* CoMg (space group #221): HSE06 (remark: doubtful; without LO-TO splitting) highest phonon wavenumber at q = 0 (without LO–TO splitting) 243 cm-1
* MoZn3 (space group #123): PBEsol (remark: without LO-TO splitting) highest phonon wavenumber at q = 0 (without LO–TO splitting) 230 cm-1
* Al4C2SSe (space group I-4), +5.4% shear strain between [100] and [001]: PBEsol strain energy per atom 12.99 meV per atom, shear stress τ 4.890 GPa
* Au2CuSn (space group #160): PBEsol minimum optical phonon frequency ω_min at the Γ point (imaginary modes negative) 81.72 cm-1
* Ag2HgGeS2Te2 (space group #5): HSE06 calculated smallest valence-to-conduction band gap at the same k-point 0.759 eV
* Li2YScSe4 (space group #10): BLYP volume 23.3 Å3/atom
* wurtzite BeO (space group P63mc), -1% biaxial strain in the (10-10) plane: PET-OMAD-S+D3(BJ) (machine-learned potential) directionally averaged lattice thermal conductivity κL at 300 K 414.2 W/(m·K), lattice contribution to the thermal conductivity normal to the c axis at 300 K 412.8 W/(m·K), c-axis component of the lattice thermal conductivity tensor at 300 K 417.1 W/(m·K), κl,avg (300 K, no isotope scattering) 422.2 W/(m·K); vs experimental value: unstrained BeO (P63mc): thermal conductivity = 272 W/(m K) (ceramic, 300 K, 2% porosity); unstrained BeO (bromellite, P63mc): thermal conductivity = 370 W/(m K) (in the basal plane); unstrained BeO (wurtzite, P63mc): thermal conductivity = 250 W/(m K) (ceramic)
* Pt3Ga (space group Fmmm): r2SCAN unit-cell parameter a 5.651 Å, lattice parameter b 5.643 Å, unit-cell edge length c 7.561 Å, mass density 18.04 g/cm³, mean nearest-neighbor separation 2.749 Å, avg. distance from Ga to its 12 NNs 2.774 Å
* Rb2MgZnSTe2 (space group #8): PBEsol transverse wave speed cT in a polycrystalline solid 1.679 km s⁻¹, elastic Debye temperature θD 175.5 K
* Cu2ZnSnSeTe3 (space group #8), +3% isotropic strain within the (001) plane: r2SCAN d_max from Se to its first coordination shell 2.645 Å, (001) out-of-plane strain -3.567 %
* SnHgSe2 (space group P63mc): mBJ calculated VBM–CBM gap 0.69 eV
* Na2CdSiSe4 (space group #121): PBEsol+D4 minimum optical phonon frequency ω_min at the Γ point (imaginary modes negative) 55.81 cm-1, mean clamped-ion dielectric constant 6.637, n∞ (orientational average) 2.576, optical anisotropy Δn (ne − no) 0.361
* HfTi2GeC4 (space group P3m1): PET-OMat-S (machine-learned potential) incompressibility 151 GPa
* Sn2TiS3Se3 (space group R3): HSEsol calculated VBM–CBM gap 0.67 eV
* CsCl-type H4NF: HSE06 minimum optical phonon frequency ω_min at the Γ point (imaginary modes negative) 212.6 cm-1
* Hg2Zn3S4Se (space group R3m), on the lattice of Cd2Zn3S4Se: r²SCAN0 calculated VBM–CBM gap 2.18 eV
* 3R-MoSe2, +1.2% isotropic strain within the (0001) plane: r²SCAN+D3(BJ) unit-cell parameter a 3.345 Å, unit-cell edge length c 19.31 Å, mass density 6.759 g/cm³, mean nearest-neighbor separation 2.535 Å, d_min(Mo–first shell) 2.535 Å, d_max from Mo to its first coordination shell 2.536 Å; vs experimental value: unstrained MoSe2 (2H, P63/mmc): density = 6.9 g/cm³; unstrained MoSe2 (3-layer polytype, R3m): a = 3.292, c = 19.392 Å (powder)
* KVCl6 (space group F-43m): PBEsol (remark: doubtful) effective mass of electrons 1.53 mₑ
* Pb4SnS4Se (space group R-3m), +1% biaxial strain in the (0001) plane: HISS calculated VBM–CBM gap 0.59 eV
* ordered CuIn0.5Al0.5Se2 (space group #121): PBEsol incompressibility 68 GPa
* Li2TlAsO4 (space group #121): HISS+SOC volume 13.3 Å3/atom
* Nb3Rh (space group Pm-3n), +1% uniaxial strain along [110], other dimensions held: PBEsol density of states within about 0.2 eV of the Fermi energy 0.788 states/eV per atom, strain energy per atom 1.689 meV per atom, uniaxial stress (+ tensile, − compressive) 3.228 GPa
* Ca3CoC4 (space group C2/m), -1% biaxial strain in the (100) plane: PBEsol (remark: doubtful: the cell may not be fully relaxed; without LO-TO splitting) highest phonon wavenumber at q = 0 (without LO–TO splitting) 1629 cm-1
* Ti3Pt (space group Pm-3n): MS2 density of states within about 0.2 eV of the Fermi energy 1.219 states/eV per atom